First-principles data

RbTlI₂ [No. 160] | PET-MAD-S 1.6 (machine-learned potential) | atomic volume: 47 Å^3/atom
PbSi₅C₆ [No. 21] | PET-OMAD-S (machine-learned potential) | atomic volume: 11 Å^3/atom
TiCo2Al2 [I4/mmm] | optB86b-vdW | atomic volume: 13 Å^3/atom
CaMgLaGa [No. 216] | PET-OMat-S (machine-learned potential) | atomic volume: 28 Å^3/atom
GaN [No. 36] | DFT (PBEsol) | atomic volume: 11 Å^3/atom; vs observed: GaN (P63mc): volume 11.52 Å³/atom (diffraction)
Ta4Pd [Fmmm] | DFT (PBEsol) | atomic volume: 17 Å^3/atom
Cs₂KAg₃C₆ [No. 12] | mBEEF | atomic volume: 29 Å^3/atom
Ti₂Nb [No. 139] | hybrid DFT (HSE06) | atomic volume: 17 Å^3/atom
ordered In₀.₂Al₀.₈P₀.₆As₀.₄ [No. 44] | PET-OMAD-S (machine-learned potential) | atomic volume: 22 Å^3/atom
AlSb2O4Br [P4/mmm] | DFT (PBEsol) | atomic volume: 14 Å^3/atom
ordered W₀.₂₅Mo₀.₇₅SSe₀.₅Te₀.₅ [No. 156] | HSE06+D3(BJ) | atomic volume: 19 Å^3/atom
B2 NiMn | DFT (r2SCAN) | atomic volume: 12 Å^3/atom; vs observed: volume 13.23 Å³/atom (diffraction)